Calculated properties

WP (space group I4_1md) / rev-vdW-DF2 / mean atomic volume 15 Å³/atom [lab value: WP (Pnma): volume = 14.39 Å³/atom (diffraction)]
MgHg5Se3Te3 (space group P3m1) / PET-OMat-S (machine-learned potential) / mean atomic volume 33 Å³/atom
AlTa (space group P3m1) / PET-OMAD-S (machine-learned potential) / mean atomic volume 17 Å³/atom
T′-La2PdO4 (space group I4/mmm), at 2 GPa / DFT (PBE) / mean atomic volume 15 Å³/atom [lab value: La2PdO4 (I4/mmm) at ambient pressure: volume = 14.82 Å³/atom (diffraction)]
Li3ZnSn (space group R3m) / DFT (PBE) / mean atomic volume 17 Å³/atom
face-centered cubic Ni / SevenNet-0 (machine-learned potential) / mean atomic volume 11 Å³/atom [lab value: volume = 10.94 Å³/atom (diffraction)]
GaAl4P4As (space group R3m), at 8 GPa / DFT-LDA / mean atomic volume 19 Å³/atom
Ba3Cr2SnO9 (space group P6_3mc) / PBE+U / mean atomic volume 14 Å³/atom
AgCoO2 (space group R-3m) / DFT (PBEsol) / mean atomic volume 11 Å³/atom
InGa2AlSb4 (space group Pmm2), -1.5% biaxial strain in the (100) plane / DFT (PBEsol) / mean atomic volume 30 Å³/atom
MgTe (space group F-43m) / DFT (PBE) / mean atomic volume 34 Å³/atom [lab value: MgTe (P63mc): volume = 33.00 Å³/atom (diffraction)]
Ag6TeSe5 (space group P3m1), -4.5% biaxial strain in the (0001) plane / MACE-MPA-0 (machine-learned potential) / mean atomic volume 26 Å³/atom